MoV2 in Fd-3m, no. 227 | GGA-PBEsol | bulk modulus: 230 GPa
W2Se5O in I4/mmm, no. 139 | PET-OMAD-S (machine-learned potential) | bulk modulus: 98 GPa
Zr5Ag in P4/mmm | PET-MAD-S 1.6 (machine-learned potential) | bulk modulus: 80 GPa
AgAlSe2O8 in C2/m, no. 12 | GGA-PBEsol | bulk modulus: 43 GPa
NiBiIn4 in P4/mmm | HSE | bulk modulus: 57 GPa
TaNb2Au6Pb3 in Cmmm | PET-OMAD-S (machine-learned potential) | bulk modulus: 110 GPa
ScGe2TaO6 in Amm2 | GGA-PBEsol | bulk modulus: 108 GPa
SrGa2S4 in I422, no. 97 | GGA-PBEsol | bulk modulus: 39 GPa
RhNiIn2 in Fm-3m, no. 225 | PET-OMat-S (machine-learned potential) | bulk modulus: 128 GPa
TaMoAu2 in Cmmm | GGA-PBEsol | bulk modulus: 230 GPa
half-Heusler ZrIrSb | PET-OMat-S+D3(BJ) (machine-learned potential) | bulk modulus: 158 GPa
Zr2Mo2C3 in R-3m, no. 166 | GGA-PBEsol | bulk modulus: 258 GPa
Cs2RbRhF6 in R-3 | DFT-LDA | bulk modulus: 49 GPa
CaYAg2Ge2 in P-3m1, no. 164 | PET-OMat-S (machine-learned potential) | bulk modulus: 59 GPa
InSe in Pnnm, no. 58 | PET-OMAD-S (machine-learned potential) | bulk modulus: 30 GPa; vs experimental value: InSe (3-layer polytype, R3m): bulk modulus = 35 GPa (ultrasonic measurement)
Mo2Ru3Ni in P3m1, no. 156 | PET-OMat-S (machine-learned potential) | bulk modulus: 249 GPa
BaCaBiBr in R-3m, no. 166 | GGA-PBEsol | bulk modulus: 29 GPa
AsCrF6 in R-3, no. 148 | PET-OMat-S (machine-learned potential) | bulk modulus: 30 GPa
Ba2LuPO6 in Fm-3m, no. 225 | MACE-MPA-0 (machine-learned potential) | bulk modulus: 146 GPa
AgCuAl4 in P3m1 | GGA-PBEsol | bulk modulus: 99 GPa
Pt3TeSe5 in R3, no. 146 | rVV10 | bulk modulus: 53 GPa
Li2ZnPbO4 in I-42m, no. 121 | SevenNet-0 (machine-learned potential) | bulk modulus: 69 GPa
YWO4 in Cmmm, no. 65 | PET-OMAD-S (machine-learned potential) | bulk modulus: 186 GPa
HfNbCSn in P63mc, no. 186 | GGA-PBEsol | bulk modulus: 164 GPa
CdZnHg2Se3Te in Cm | GGA-PBEsol | bulk modulus: 49 GPa
V2BC in Amm2, no. 38 | GGA-PBEsol | bulk modulus: 319 GPa
Al4AsP3 in P3m1, no. 156 | PET-OMAD-S (machine-learned potential) | bulk modulus: 80 GPa
CaPbF4 in P4/mmm | r²SCAN | bulk modulus: 83 GPa
NaCa2BiO in P4/mmm | PET-OMAD-S+D3(BJ) (machine-learned potential) | bulk modulus: 58 GPa
CdHg3SeTe3 in Amm2, no. 38 | PBEsol+D3(BJ) | bulk modulus: 49 GPa
Cd3Mg3S2Se4 in P-3m1 | r²SCAN | bulk modulus: 72 GPa
Zn4S2SeTe in Cm | GGA-PBEsol | bulk modulus: 65 GPa